Simulation summary

| formula | symmetry | case | theory | result | expt. |
|---|---|---|---|---|---|
| Nb2YK3O8 | P-3m1 | - | HSE06+BSE | binding energy of the lowest direct exciton 1.705 eV; energy of the lowest bright exciton 4.367 eV; refractive index at 589 nm with excitons 1.877 | - |
| Li2O | P42/mnm | -3.6% biaxial strain in the (110) plane, other dimensions held | HSE06+BSE | binding energy of the lowest direct exciton 0.660 eV; refractive index at 589 nm with excitons 1.840 | unstrained Li2O (Fm-3m): refractive index = 1.644 (at 589 nm, handbook value) |
| NbCs2RbO4 | I-42m | - | HSE06+BSE | binding energy of the lowest direct exciton 0.770 eV; refractive index at 589 nm with excitons 1.787 | - |
| rock-salt burnt lime | Fm-3m | biaxially strained by -2% in the (110) plane | HSE06+BSE | binding energy of the lowest direct exciton 0.465 eV; energy of the lowest bright exciton 5.053 eV; refractive index at 589 nm with excitons 2.026 | unstrained CaO (lime, rock-salt, Fm-3m): refractive index = 1.833 (at 656 nm) |
| ScNa3Cl6 | R-3 | - | HSE06+BSE | binding energy of the lowest direct exciton 2.021 eV; energy of the lowest bright exciton 4.067 eV; refractive index at 589 nm with excitons 1.849 | - |
| ZnZrF6 (zinc fluorozirconate) | R-3 | -1.6% [0001] uniaxial strain | HSE06+BSE | binding energy of the lowest direct exciton 2.593 eV; energy of the lowest bright exciton 6.567 eV; refractive index at 589 nm with excitons 1.532 | - |
| BeHF | I2_12_12_1 | biaxially strained by -1% in the (100) plane | HSE06+BSE | binding energy of the lowest direct exciton 1.666 eV; energy of the lowest bright exciton 6.284 eV; refractive index at 589 nm with excitons 1.568 | - |
| AlBr2 | C2/m | - | HSE06+BSE | binding energy of the lowest direct exciton 1.010 eV; energy of the lowest bright exciton 3.576 eV; refractive index at 589 nm with excitons 2.007 | - |
| Mg2TiO4 | P-3m1 | - | HSE06+BSE | binding energy of the lowest direct exciton 2.262 eV; energy of the lowest bright exciton 3.857 eV; refractive index at 589 nm with excitons 1.877 | Mg2TiO4 (cubic, Fd-3m): refractive index = 1.959 (at 589 nm) |
| NbTaSrCa3O9 | P3m1 | - | HSE06+BSE | binding energy of the lowest direct exciton 0.687 eV; refractive index at 589 nm with excitons 2.067 | - |
| Xe (xenon) | Pm-3n | - | HSE06+BSE | binding energy of the lowest direct exciton 1.555 eV; energy of the lowest bright exciton 5.617 eV; refractive index at 589 nm with excitons 1.555 | Xe (solid, Fm-3m): exciton binding energy = 1 eV (Frenkel exciton, gap minus lowest exciton energy), refractive index = 1.485 (at 589 nm, 80 K) |
| SnAgRbCl6 | P312 | - | HSE06+BSE | binding energy of the lowest direct exciton 1.500 eV | - |
| magnesium metasilicate post-perovskite | Cmcm | - | HSE06+BSE | binding energy of the lowest direct exciton 0.512 eV; energy of the lowest bright exciton 6.675 eV; refractive index at 589 nm with excitons 1.814 | MgSiO3 (clinoenstatite): refractive index = 1.654 (at 589 nm, single listed index) |
| SrBaSb2O4Cl2 | Amm2 | - | HSE06+BSE | binding energy of the lowest direct exciton 0.693 eV; refractive index at 589 nm with excitons 2.146 | - |
| AgCN | R3m | - | G0W0+BSE | binding energy of the lowest direct exciton 1.162 eV; energy of the lowest bright exciton 5.134 eV; refractive index at 589 nm with excitons 1.814 | refractive index = 1.94 (at 589 nm, greatest principal value) |
| RbCsHOCl | P1 | biaxially strained by -0.75% in the (001) plane | G0W0+BSE | binding energy of the lowest direct exciton 1.045 eV; energy of the lowest bright exciton 5.049 eV; refractive index at 589 nm with excitons 1.627 | - |
| VAl2AsO8 | F-43m | - | HSE06+BSE | binding energy of the lowest direct exciton 1.401 eV; energy of the lowest bright exciton 3.720 eV; refractive index at 589 nm with excitons 2.013 | - |
| α-cristobalite germanium(IV) oxide | - | biaxially strained by +3% in the (110) plane | HSE06+BSE | binding energy of the lowest direct exciton 0.933 eV; refractive index at 589 nm with excitons 1.757 | unstrained GeO2 (quartz, P3121): refractive index = 1.735 |
| ordered Cs0.5K0.5Cl | R-3m | constrained to the CsAgCl2 lattice | HSE06+BSE | binding energy of the lowest direct exciton 1.353 eV; energy of the lowest bright exciton 2.832 eV; refractive index at 589 nm with excitons 1.652 | - |
| RbB2NbO6 | R-3 | - | G0W0+BSE | binding energy of the lowest direct exciton 1.207 eV; refractive index at 589 nm with excitons 1.871 | RbB2NbO6 (phase not stated): refractive index = 1.757 (at 589 nm, least principal value) |
| ScO2 | C2/m | +3% uniaxial strain along [100], other dimensions held | HSE06+BSE | binding energy of the lowest direct exciton 0.794 eV; energy of the lowest bright exciton 4.476 eV; refractive index at 589 nm with excitons 2.172 | - |
| MgBaS2O8 | P-3m1 | - | HSE06+BSE | binding energy of the lowest direct exciton 1.122 eV; refractive index at 589 nm with excitons 1.653 | - |
| ZrTiO4 | C2 | -1.5% biaxial strain in the (001) plane | G0W0+BSE | binding energy of the lowest direct exciton 0.488 eV; energy of the lowest bright exciton 3.997 eV; refractive index at 589 nm with excitons 2.337 | ZrTiO4 (Pbcn): refractive index = 2.2 (film, at 500 nm) |
| SrHfO3 | Cmcm | +1.5% biaxial strain in the (001) plane | HSE06+BSE | binding energy of the lowest direct exciton 0.458 eV; refractive index at 589 nm with excitons 2.100 | - |